Calculated properties

Pt2Mo-type Ni2V [Immm], +2% uniaxial strain along [100]; r2SCAN (remark: without LO-TO splitting); top zone-centre optical mode 275 1/cm
ScN [P63mc], on the lattice of InN; LDA (remark: without LO-TO splitting); top zone-centre optical mode 532 1/cm [experiment: ScN (Fm-3m): highest zone-centre phonon = 340.7 cm⁻¹ (film, spectroscopic ellipsometry)]
ordered In0.25Ga0.75Te [P3m1]; PBE+D3(BJ) (remark: without LO-TO splitting); top zone-centre optical mode 277 1/cm
CeY [R-3m]; PET-OMat-S (machine-learned potential) (remark: without LO-TO splitting); top zone-centre optical mode 101 1/cm
TaLiO3 [Cmcm], -2% biaxial strain in the (100) plane; PBEsol (remark: without LO-TO splitting); top zone-centre optical mode 893 1/cm
GaBaGeH [P3m1], +4.5% biaxial strain in the (11-20) plane; PET-OMat-S (machine-learned potential) (remark: without LO-TO splitting); top zone-centre optical mode 1069 1/cm
CdSnSTe [R3m]; PBE (remark: without LO-TO splitting); top zone-centre optical mode 161 1/cm
Al2CO [P-6m2], at 6 GPa; SevenNet-0+D3(BJ) (machine-learned potential) (remark: without LO-TO splitting); top zone-centre optical mode 769 1/cm
PtSi [P213]; PBE (remark: without LO-TO splitting); top zone-centre optical mode 288 1/cm
HfYNO2 [Pmma]; MACE-MPA-0 (machine-learned potential) (remark: without LO-TO splitting); top zone-centre optical mode 913 1/cm
cotunnite (PbCl2), +2.4% biaxial strain in the (010) plane; PBEsol (remark: without LO-TO splitting); top zone-centre optical mode 219 1/cm
AgLiH2 [R-3m]; PBEsol (remark: without LO-TO splitting); top zone-centre optical mode 1705 1/cm
BiSbSe3 [R3m]; PBE+D3(BJ) (remark: without LO-TO splitting); top zone-centre optical mode 194 1/cm
KLaZr2O6 [Imm2]; SevenNet-l3i5 (machine-learned potential) (remark: without LO-TO splitting); top zone-centre optical mode 760 1/cm
3R-WS2 [R3m], -2.25% biaxial strain in the (0001) plane; PBE+D3(BJ) (remark: without LO-TO splitting); top zone-centre optical mode 441 1/cm [experiment: unstrained WS2 (P63/mmc): highest zone-centre phonon = 438.3 cm⁻¹ (powder, 300 K, infrared reflectance)]
BaSb2O6 [P-31m]; PW91 (remark: without LO-TO splitting); top zone-centre optical mode 614 1/cm
PbGe3 [P3m1]; PET-MAD-S 1.6 (machine-learned potential) (remark: without LO-TO splitting); top zone-centre optical mode 264 1/cm
ordered ZnSe0.75S0.25 [Pm-3m]; PBEsol (remark: without LO-TO splitting); top zone-centre optical mode 188 1/cm
3R-CaSi2 [R-3m], +2.4% biaxial strain in the (0001) plane; PBE (remark: without LO-TO splitting); top zone-centre optical mode 380 1/cm [experiment: unstrained CaSi2 (layered Zintl phase, R-3m): highest zone-centre phonon = 415 cm⁻¹ (powder, Raman spectroscopy)]
SrAl2HfO6 [P4/mmm]; PBE (remark: without LO-TO splitting); top zone-centre optical mode 834 1/cm
AlAgTi2 [P4/mmm]; PET-OMat-S (machine-learned potential) (remark: without LO-TO splitting); top zone-centre optical mode 319 1/cm
LaMnCu [Imma]; MACE-MPA-0 (machine-learned potential) (remark: not the ground state; without LO-TO splitting); top zone-centre optical mode 176 1/cm
CaCuOSe [Pmmm]; PBE+D4 (remark: without LO-TO splitting); top zone-centre optical mode 393 1/cm
CSi3O8 [C2/m]; PBE (remark: without LO-TO splitting); top zone-centre optical mode 986 1/cm
nickeline (NiAs) [P63/mmc], -3% biaxial strain in the (0001) plane; MACE-MPA-0 (machine-learned potential) (remark: without LO-TO splitting); top zone-centre optical mode 252 1/cm
ZnCdNI [R3m]; PET-OMat-S (machine-learned potential) (remark: without LO-TO splitting); top zone-centre optical mode 264 1/cm
LuNaSSe [I41md], +1% uniaxial strain along [110]; PBE (remark: without LO-TO splitting); top zone-centre optical mode 253 1/cm
Cr6PAs5 [R32]; SevenNet-l3i5 (machine-learned potential) (remark: without LO-TO splitting); top zone-centre optical mode 310 1/cm
ZnCuO2 [P3m1]; SevenNet-0 (machine-learned potential) (remark: without LO-TO splitting); top zone-centre optical mode 482 1/cm
InNb3N4 [Pm-3m]; MACE-MPA-0 (machine-learned potential) (remark: without LO-TO splitting); top zone-centre optical mode 383 1/cm
TiZrBa2O6 [Fm-3m], +2% biaxial strain in the (001) plane, other dimensions held; PET-OMat-S (machine-learned potential) (remark: without LO-TO splitting); top zone-centre optical mode 702 1/cm
WTiS2Se2 [P-6m2]; GFN1-xTB (tight binding) (remark: without LO-TO splitting); top zone-centre optical mode 345 1/cm